Within r²SCAN, Hg$_3$K$_6$O [C2/m] (under 1 GPa pressure) is found to have an atomic volume of 34.2 Å3/atom. Ga$_2$InMn$_2$ [Cmmm] was studied in PET-OMat-S (machine-learned potential) (remark: not the ground state), where its G$_{Hill}$ equals 21.70 GPa, its isotropic Young's modulus in the Voigt–Reuss–Hill (VRH) scheme equals 58.10 GPa, its Hill-averaged Poisson ratio equals 0.339, its polycrystalline longitudinal sound velocity equals 3.478 km/s, its polycrystalline transverse sound velocity equals 1.717 km/s and its Debye temperature from elastic constants equals 225.8 K. ScHf2N [Cmmm] was studied in PET-MAD-S 1.6 (machine-learned potential) (remark: without LO-TO splitting), where its highest Γ-point phonon frequency equals 570 cm⁻¹. GaAlAsSb [P3m1] (-2.4% biaxial strain in the (0001) plane) was studied in r2SCAN+D4, where its atomic volume equals 24.6 Å3/atom. ZnAlRu$_3$Ta [I4/mmm] was studied in MS0, where its formation energy per atom equals -0.47 eV atom⁻¹. CaO$_2$ (calcium peroxide) [Cmcm] (under biaxial strain of +3% in the (001) plane) was studied in GGA-PBEsol, where its strain energy E$_s$ equals 9.810 meV atom⁻¹ and its average in-plane stress (tensile positive) equals 3.812 GPa. Within r²SCAN, CrB$_4$ (chromium tetraboride) [Immm] (+1.6% (001) biaxial strain, out-of-plane dimension fixed) is found to have a density of states within about 0.2 eV of the Fermi energy of 0.124 states/eV per atom, a strain energy E$_s$ of 7.622 meV atom⁻¹ and an average in-plane stress (tensile positive) of 9.917 GPa. Within r²SCAN, In$_3$Tl$_2$P$_3$S$_3$ [Pm] is found to have a lowest optical phonon frequency at Γ (imaginary shown as negative) of 24.07 cm⁻¹. Mg4ZnO5 [R-3m] was studied in mBJ, where its hole eff. mass (directional harmonic avg.) equals 2.291 m₀. ordered HfPtGe$_{0.5}$Sn$_{0.5}$ [R3m] was studied in MGGAC, where its hole eff. mass (directional harmonic avg.) equals 0.385 m₀. AlPtLaSi$_2$ [I4mm] was studied in PET-OMat-S (machine-learned potential), where its c$_{44}$ equals 58.74 GPa, its Hill-averaged Poisson ratio equals 0.306, its polycrystalline longitudinal sound velocity equals 4.857 km/s, its polycrystalline transverse sound velocity equals 2.570 km/s and its Debye temperature from elastic constants equals 319.5 K. Within GFN1-xTB (tight binding), Si$_4$CGe$_3$ [Amm2] is found to have an atomic volume of 20.2 Å3/atom. D022 trinickel aluminide was studied in LDA, where its atomic volume equals 10.6 Å3/atom. AgAuZrHf [P4mm] was studied in optB86b-vdW, where its atomic volume equals 19.4 Å3/atom. Ta2VPt [P4/mmm] was studied in MACE-MPA-0 (machine-learned potential), where its B$_0$ equals 209 GPa. Within PET-OMAD-S (machine-learned potential), rock-salt hafnium nitride (shear strain of +1.8% between the [001] and [110] directions) (remark: without LO-TO splitting) is found to have a highest Γ-point phonon frequency of 522 cm⁻¹. Within r2SCAN-L, Ba3Ca [P4/mmm] (remark: doubtful: the average over energy may be far from the value at the Fermi level itself, and can even change the other way) is found to have a density of states within about 0.2 eV of the Fermi energy of 1.553 states/eV per atom. Within GGA-PBEsol, AlGa$_5$As$_4$Sb$_2$ [P3m1] is found to have a formation energy per atom of -0.22 eV atom⁻¹. VTa$_2$MoC$_2$ [Pm] was studied in r²SCAN, where its formation energy per atom equals -0.54 eV atom⁻¹. Sn$_5$Mg [P-62m] (+2.25% strain applied along the [0001] axis) was studied in GGA-PBEsol (remark: doubtful: the k-mesh, or the interpolation on it, may be too coarse), where its shortest Sn–neighbor distance in the first coordination shell equals 3.216 Å. RhZr$_3$ [Pm-3n] was studied in SevenNet-0 (machine-learned potential), where its polycrystalline longitudinal sound velocity equals 4.108 km/s, its polycrystalline transverse sound velocity equals 1.130 km/s and its Debye temperature from elastic constants equals 141.6 K. Measurements on RhZr3 (amorphous) find a Debye temperature of 191 K (calorimetric, liquid quenched). Within r2SCAN+D3(BJ), PtHf$_2$Se$_3$STe$_2$ [Cm] (under biaxial strain of +1% in the (001) plane) is found to have a strain energy E$_s$ of 1.947 meV atom⁻¹ and an average in-plane stress (tensile positive) of 1.222 GPa. Sr$_2$AsPS$_6$ [R3] was studied in MACE-MPA-0+D3(BJ) (machine-learned potential), where its formation energy per atom equals -1.05 eV atom⁻¹. Within r²SCAN, TiPdNiGa [F-43m] is found to have a density of states within about 0.2 eV of the Fermi energy of 0.785 states/eV per atom and an average v$_F$ of 3.178 10⁵ m/s. Within CAM-B3LYP, Ni$_2$LiIO$_6$ [R3] is found to have a Debye temperature from elastic constants of 502.1 K. Within r2SCAN+SOC, ordered Hf$_{0.5}$Ti$_{0.5}$Ag [P4mm] is found to have a density of states within about 0.2 eV of the Fermi energy of 0.543 states/eV per atom and an average v$_F$ of 4.221 10⁵ m/s. HfSc$_2$N [Immm] was studied in optB88-vdW, where its calculated energy band gap equals 0.00 eV. Within MS-PBEl, AgCoSc$_2$ [P4/mmm] is found to have an atomic volume of 18.1 Å3/atom. Within GGA-PBEsol, orthorhombic ruthenium diboride (under biaxial strain of -0.5% in the (010) plane) is found to have an electron-phonon resistivity at 300 K of 28.4 μΩ-cm. In experiments on unstrained RuB2 (orthorhombic layered, puckered boron honeycomb, Pmmn), the resistivity is 22.5 μΩ cm (315 K, electrical transport). Within GGA-PBEsol, NiYP [P6$_3$/mmc] is found to have a density of states within about 0.2 eV of the Fermi energy of 0.491 states/eV per atom. GaBa$_2$O$_3$Cl [P4/nmm] was studied in BEEF-vdW, where its formation energy per atom equals -2.50 eV atom⁻¹. Within TASK, ordered Rb$_{1.5}$K$_{1.5}$TeF [Fmmm] is found to have a hole eff. mass (directional harmonic avg.) of 0.943 m₀.